Calculations on B in an interstitial position (B_i) in gold in Fm-3m, #225 with DFT (PBEsol) (remark: not checked against measurements) yield a formation energy relative to that of B's most stable site of 0.00 eV. Calculations on the gas-phase ion-pair formation e⁻ + Sb(OMe)3 → Sb(OMe)2⁺ + OCH3⁻ + e⁻ with r2SCAN-D4//ωB97X-D3(BJ) (remark: not checked against measurements) yield a thermochemical threshold energy at 0 K of 8.61 eV. Calculations on the gas-phase dissociative electron attachment e⁻ + i-C3F7OCH3 → (CF3)2CFOCH2 + H⁻ (parent molecule: heptafluoroisopropyl methyl ether) with PBE0-D3(BJ)//ωB97X-D3(BJ) (remark: not checked against measurements) yield a thermochemical threshold energy at 0 K of 3.50 eV. Calculations on GdAlO3 perovskite in Pnma with DFT-LDA yield a static dielectric constant (at 0 K) of 17. Calculations on a C atom (in C3H7Cl2Si; bonded to 3 H and C) of reacted Si(nPr)Cl3 (split into C3H7Cl2Si (on Hf and O) and Cl (on Hf)) on hydroxylated m-HfO2(-111) with terminal and bridging OH coverages of 2.3 and 2.3 nm⁻² (0.76 nm⁻² coverage) with r2SCAN+rVV10 (remark: other products may be lower) yield a bond length C-H of 1.09 Å, a bond length C-C of 1.52 Å and a height above the adsorbate-free surface's top heavy atom of 3.4 Å. With r2SCAN+rVV10, we obtain for H2 adsorbed on a full inhibitor layer of benzenethiol (bound by PhSH + NH2* → C6H5S* + NH3; 3.4 per nm²) on amorphous Si3N4, surface groups: 4.3 NH2/nm² + 4.3 NH/nm² (1.16 nm² periodic slab model) (remark: one patch of a glass that a learned potential made; the slab has a lower form) a change in the cell's dipole moment on adsorption (positive if its positive end points outward) of -0.01 e Å, a zero-point correction to the adsorption energy of 0.05 eV and a harmonic entropy of adsorption (250 °C, 1 bar) of -70 J/(mol K). With RPBE ΔSCF on r2SCAN+rVV10 geometries, we obtain for an O atom (bonded to 3 Ru of the surface) of adsorbed atomic O on Ru(0001), with a full layer of H in fcc hollows (coverage 0.99 per nm²) (remark: not checked against measurements; at best metastable, as a reacted form is lower; a bond of the surface opens) a core-level O 1s binding-energy shift (relative to O bonded to 2 H in gaseous H2O, after adding the adsorbate-free surface's work function) of -4.97 eV. With ωB97M-V//ωB97X-D3(BJ), we obtain for the gas-phase dissociation Ru(PhEt)(chd)⁺ → Ru(PhEt) + chd⁺ (PhEt: ethylbenzene, chd: 1,3-cyclohexadiene) (remark: not checked against measurements; the double hybrid and the other functionals disagree) a dissociation energy at 0 K of 5.34 eV. Calculations on Heusler LiAg2In in Fm-3m with RPBE yield a lattice constant a of 6.7443 Å. Experimentally, LiAg2In (Fm-3m) has a = 6.57 Å (290 K, X-ray powder diffraction). With RPBE on r2SCAN+rVV10 geometries, we obtain for a short-circuited metal-ferroelectric-metal capacitor of P4mm PbTiO3(001) with RuO2-terminated SrRuO3(001) as the metal (17 cation planes thick, ending in PbO, cubic perovskite SrRuO3 strained to fit the film, abrupt single-domain model, with Sr in place of all the outermost cations at its top interface, polarized toward the top interface) (remark: the same calculation in HSE06 missed its lab check; carriers spilled into the film in r2SCAN+rVV10, so barriers and fields reflect a pinned band edge, not the interface) an electron barrier (interface that the polarization points away from) of 0.96 eV, an electron barrier (interface that the polarization points toward) of -0.31 eV, a hole barrier (interface that the polarization points away from) of 0.72 eV and a hole barrier (interface that the polarization points toward) of 1.99 eV. With harmonic transition-state theory on optB88-vdW//rev-vdW-DF2, we obtain for Zn(C2H5)2F* + MoO2F* → MoO2(C2H5)F* + Zn(C2H5)F* on Mo(110) (remark: the same calculation in rev-vdW-DF2 missed its lab check on barriers; a bond is so stretched that an adsorbate may be little more than its pieces; the barrier may be far too high, as the path may not begin at the reactant's lowest pose; only an estimate, as no saddle converged) a log10 of the forward rate constant in s⁻¹ (200 °C, per site at unit coverages) of 1.2, a log10 of the forward rate constant in s⁻¹ (300 °C, per site at unit coverages) of 3.3 and a log10 of the forward rate constant in s⁻¹ (400 °C, per site at unit coverages) of 4.7. With r2SCAN+rVV10, we obtain for one Pt atom on free-standing monolayer 1T-SnS2 with one S vacancy in the upper face (remark: not checked against measurements; from below, a trap on the path costs more to leave) a barrier to pass through the sheet from where it lands (from above) of 1.80 eV and a barrier to pass through the sheet from where it lands (from below) of 1.36 eV. Calculations on a C atom (in C7H6O; bonded to H, O and C, and to C of the surface) of reacted benzaldehyde (turned into C8H9O (with CH3 from the slab, on Si)) on non-crystalline SiO2 carrying 4.1 Si-CH3 terminations per nm² of surface (0.69 nm⁻² coverage) with HSE06 ΔSCF on r2SCAN+rVV10 geometries (remark: not checked against measurements; one small patch, and a learned potential made the glass; other products may be lower) yield a core-level C 1s binding-energy shift (relative to C bonded to H, O and C in gaseous benzaldehyde) of -2.02 eV. With r2SCAN+rVV10, we obtain for HNMe2 adsorbed on diamond(100)-(2×1), with one H on each dimer atom (coverage 0.99 per nm², intact) a shortest nonbonded distance from adsorbate H to surface H of 2.33 Å. With r2SCAN+rVV10, we obtain for rutile TiO2 ((111) epilayer with -2% biaxial strain, sp. gr. C2/m) (remark: not checked against measurements) a strain energy relative to the stress-free cell of 35.8 meV per formula unit and a mean in-plane stress (positive if tensile) of -9.7 GPa. Calculations on polar orthorhombic (Pca21) Hf0.5Zr0.5O2 with Lu on 6.25% of the cation sites and compensating vacancies on 1.56% of the O sites ((111) film, +2% biaxial strain, one Hf15Zr15Lu2O63 SQS) with r2SCAN+rVV10 (remark: not checked against measurements) yield a lattice constant a of 5.297 Å, a lattice constant b of 5.092 Å and a lattice constant c of 5.121 Å.